DFT results

Calculations on Rb2CdBr2F2 [I4/mmm] with r2SCAN+rVV10 yield a volume of 24.7 Å³/atom.
With GGA-PBE, we obtain for Ca2CoSnO6 [P21/c] a density of 5.08 g/cm³, an energy above competing phases of 103 meV/atom and a cohesive energy of 5.01 eV/atom.
Calculations on Ca2AuSb [I41/amd] with r2SCAN+rVV10 yield a volume of 30.1 Å³/atom.
With r²SCAN, we obtain for GdMgIn [P-62m] a volume of 25.9 Å³/atom.
Calculations on Na2Mn3O6 [C2/m] with r2SCAN+U (remark: the magnetic order is undecided) yield a net moment of 0.00 μB/atom.
With r²SCAN, we obtain for Be3B2O6 [#157] a net moment of 0.00 μB/atom.
Calculations on LiBa2AgAs2 [#187] with r2SCAN+rVV10 yield an energy of formation of -1.07 eV/atom.
Calculations on CuMnF6 [#2] with r2SCAN+U yield an energy of formation of -2.27 eV/atom.
Calculations on La2ICl2 [#12] with HSE yield a theoretical band gap of 0.67 eV.
With r2SCAN+rVV10, we obtain for Rb5I3BrCl [#107] a net moment of 0.00 μB/atom.
With HSE, we obtain for Tl4Ba3O5 [R3m] a theoretical least direct gap of 1.83 eV.
Calculations on Gd2Rh3Si5 [Ibam] with r²SCAN yield a largest atomic moment of 7.06 μB, a magnetisation of 0.00 T, a size of the spin polarisation at Fermi level of 0.0 % and a lead of parallel spins over the best other order of -6 meV per magnetic atom.
Calculations on pyrite-type Ir3Te8 [#148] with r²SCAN yield an energy of formation of -0.29 eV/atom.
In experiments on Bi2Te3 (rhombohedral, R-3m), the band gap is 0.14 eV. With GGA-PBE, we obtain for Bi2Te3 [#70] a theoretical band gap of 0.00 eV.
Calculations on RbKAgF6 [Cm] with r²SCAN yield an energy of formation of -2.01 eV/atom.
With r²SCAN, we obtain for Cs3ThO3I [#176] a net moment of 0.00 μB/atom.
Calculations on Fe7MoO12 [C2/m] with r2SCAN+U yield an energy of formation of -1.68 eV/atom.
Calculations on AlSeCl7 [#160] with r2SCAN+D4 yield a net moment of 0.00 μB/atom.
Calculations on AsSI [#12] with r2SCAN+rVV10 yield a theoretical least direct gap of 1.73 eV.
In experiments on SbSiTe3 (R-3), the band gap is 0.6 eV (powder, optical absorption edge). With HSE, we obtain for SbSiTe3 [#148] a theoretical least direct gap of 0.92 eV.
Calculations on RbLiMnO2 [P-4m2] with HSE yield a theoretical least direct gap of 1.63 eV.
With r2SCAN+rVV10, we obtain for KCd4As3 [#166] a density of 5.73 g/cm³, an energy above competing phases of -27 meV/atom and a cohesive energy of 2.26 eV/atom.
Calculations on Nb3O5Cl5 [#1] (NM calculation) with r2SCAN+rVV10 yield a density of 3.46 g/cm³ and a cohesive energy of 5.41 eV/atom.
Calculations on Os2OCl8 [#2] with r2SCAN+rVV10 yield a density of 4.46 g/cm³ and a cohesive energy of 3.50 eV/atom.